Computed values

## Cd4Te3Se (space group P-43m)
HSE06@PBE results
calculated smallest direct gap: 1.326 eV

## perovskite KNiF3, -0.8% (001) biaxial strain
DFT (PBEsol) results
remark: doubtful; without LO-TO splitting
top optical phonon: 490 cm-1
measured: unstrained KNiF3 (cubic perovskite, Pm-3m): highest zone-centre phonon = 446 cm⁻¹ (infrared-active stretching mode, infrared spectroscopy)

## SrBaTi2O6 (space group Amm2)
vdW-DF-cx results
volume: 12.4 Å³/atom

## Pb2AlTaO6 (space group P4/mmm)
DFT (LDA) results
volume: 11.9 Å³/atom

## Pd2Au3Cd2Si3 (space group P2/m)
DFT (PBEsol) results
remark: doubtful
density of states within about 0.2 eV of the Fermi level: 0.351 states/eV per atom

## Mg2Cd2Zn3O7 (space group R3m)
RPBE results
energy of formation: -1.65 eV/atom

## MgHg3S2Se2 (space group P3m1)
SCAN results
remark: doubtful: it includes the strain energy of another functional's geometry
energy of formation: -0.51 eV/atom

## MnSiF6 (space group P4/mmm)
rev-vdW-DF2 results
volume: 14.6 Å³/atom

## CdHgBiF (space group P-6m2)
PBE+D3 results
calculated band gap: 0.00 eV

## tetragonal LaOBiS2, +1.5% uniaxial deformation along [110]
PBE+D3(BJ) results
remark: without LO-TO splitting
top optical phonon: 486 cm-1

## SnGe (space group R-3m), (0001) biaxial strain, ε∥ = +3%, ε⊥ = 0
PET-MAD-S 1.6 (machine-learned potential) results
energy relative to the unstrained cell: 16.71 meV/atom
mean in-plane stress, positive in tension: 2.890 GPa

## Ge3Si (space group P-4m2)
DFT (r2SCAN) results
elastic constant C33: 133.1 GPa
elastic constant C44: 71.11 GPa
Poisson's ratio (Hill average): 0.190
Vickers hardness (empirical estimate): 8.928 GPa
longitudinal speed of sound in a polycrystal: 5.779 km/s
transverse speed of sound in a polycrystal: 3.574 km/s

## Ti5Nb2NiSi8 (space group Pm), (001) biaxial strain, ε∥ = +2%, ε⊥ = 0
DFT (PBEsol) results
density of states within about 0.4 eV of the Fermi level: 0.508 states/eV per atom
energy relative to the unstrained cell: 12.79 meV/atom
mean in-plane stress, positive in tension: 6.858 GPa

## NiCu (space group C2/m), +2.4% uniaxial strain along [010], other dimensions held
DFT (LDA) results
remark: doubtful
density of states within about 0.2 eV of the Fermi level: 1.054 states/eV per atom

## GeSO3 (space group P21/m)
DFT (LDA) results
remark: doubtful: it includes the strain energy of another functional's geometry
energy of formation: -1.41 eV/atom

## MgPb3Zn2Te6 (space group P3m1), in the MgCd3Zn2Te6 lattice
DFT (PBEsol) results
remark: doubtful
density of states within about 0.4 eV of the Fermi level: 0.094 states/eV per atom

## MnFePtCo5 (space group Pmmm), +1% uniaxial deformation along [010]
DFT (PBE) results
lattice constant a: 3.591 Å
lattice constant b: 5.176 Å
lattice constant c: 5.158 Å
density: 10.40 g/cm³
mean distance to the nearest neighbour: 2.493 Å
shortest distance from Pt to its first shell of neighbours: 2.579 Å

## Al3PAs2 (space group P3m1), +1.5% (0001) biaxial strain
PBE+D3(BJ) results
energy relative to the unstrained cell: 5.192 meV/atom
mean in-plane stress, positive in tension: 2.465 GPa

## Mn4ZnAl11 (space group P4mm)
DFT (PBE) results
volume: 14.2 Å³/atom

## Cu3TeS3Cl (space group R3m), +0.5% (11-20) biaxial strain
DFT (PBE) results
lattice constant a: 7.462 Å
lattice constant c: 10.37 Å
density: 4.503 g/cm³
mean distance to the nearest neighbour: 2.334 Å
shortest distance from Cu to its first shell of neighbours: 2.290 Å
longest distance from Cu to its first shell of neighbours: 2.475 Å
measured: unstrained Cu3TeS3Cl (R3m): a = 7.35, c = 10.387 Å (diffraction)

## SmNi9Ga2 (space group R-3m)
DFT (PBE) results
volume: 13.1 Å³/atom

## Cr2SSe (space group P3m1)
WC results
net moment: 2.00 μB/atom

## Hf2Ti2C3N (space group R3m), +1.6% uniaxial strain along [1-100], other dimensions held
DFT (PBE) results
mean distance to the nearest neighbour: 2.222 Å
shortest distance from Ti to its first shell of neighbours: 2.163 Å
longest distance from Ti to its first shell of neighbours: 2.293 Å

## BaFCl (space group P4/nmm)
DFT (PBEsol) results
lattice constant a: 4.341 Å
lattice constant c: 7.158 Å
density: 4.722 g/cm³
mean distance to the nearest neighbour: 2.803 Å
measured: a = 4.394 Å, density = 4.51 g/cm³ (tetragonal, 291 K)